Q: What does r²SCAN give for a neutral V_{Sb} center (site 7 of 7) in GaAl₆Sb₇ in R3m, #160 (42 atoms/cell)?
A: The mean radial shift ⟨Δr⟩ of the defect's first neighbours (negative if inward) is -0.341 Å and the max. displacement of host atoms is 0.648 Å.

Q: What does LDA give for a neutral Sn_{Cd} center (site 2 of 2) in Cd₃SnS₄ in P4/mmm, #123 (32-atom supercell, referenced to the pure elements) (remark: doubtful: it includes the strain energy of another functional's geometry)?
A: The formation energy E_f is 0.18 eV.

Q: What does GGA-PBEsol give for CoPd₂(0 0 1) surface in C2/m, #12 (5.9 Å thick film)?
A: The γ_surf is 1.60 J/m2.

Task: estimate the r²SCAN result for SrZn₂Ge₂(1 0 0) surface in P4/nmm, #129 (8.7 Å thick film).
Answer: calculated bandgap 0.00 eV
Experiment gives bulk SrZn2Ge2 (I4/mmm) a band gap of 0 eV (metallic, no gap).

Q: What does r²SCAN give for a Ti_{Sn} center in Zn₂SnSe₄ in I4̄2m, #121 (sublattice concentration 1/5)?
A: The unit-cell edge length a is 5.675 Å, the length of lattice vector c is 11.15 Å, the average of the 4 shortest interatomic distances from the doping site is 2.406 Å and the ΔV_atom/V_atom is -0.693 %.

Q: What does PET-OMat-S (machine-learned potential) give for Co₆Pd₂Ni in C2/m, #12?
A: The mean atomic volume is 11.9 Å³ per atom.

Task: estimate the HSE06 result for Ta4WCr in P4/mmm.
Answer: density of electronic states g(E) within roughly 0.2 eV on either side of the Fermi level 0.851 states/eV per atom

Task: estimate the HSE06 result for ScPdNiGa(1 1 0) surface in F4̄3m, #216 (10.9 Å thick film).
Answer: density of electronic states g(E) within roughly 0.2 eV on either side of the Fermi level 0.478 states/eV per atom

Q: What does HSE06 give for a neutral V_{Ba} center in BaAgIn₆ in P4/mmm, #123 (32 atoms/cell)?
A: The density of electronic states g(E) within roughly 0.4 eV on either side of the Fermi level is 0.308 states/eV per atom.

Task: estimate the LDA result for a neutral V_{O} center (3-fold site) in In₆ReO₁₂ in R3̄, #148 (38-atom supercell, referenced to the pure elements) (remark: doubtful: it includes the strain energy of another functional's geometry).
Answer: formation energy E_f 4.46 eV

Task: estimate the GGA-PBEsol result for Rb₂MgCrH₆ in P3̄m1, #164 (remark: doubtful: two programs disagree under PBEsol).
Answer: largest single-site spin moment (m_max) 1.491 μ_B

Task: estimate the LDA result for a Se_{Ga} center in zinc blende gallium phosphide in F4̄3m, #216 (dopant: Se, 3.7%).
Answer: calculated largest gap near E_F 0.548 eV and calculated electronic gap between occupied and empty levels 0.000 eV
When undoped GaP (F-43m) is measured, the band gap is 2.26 eV (300 K).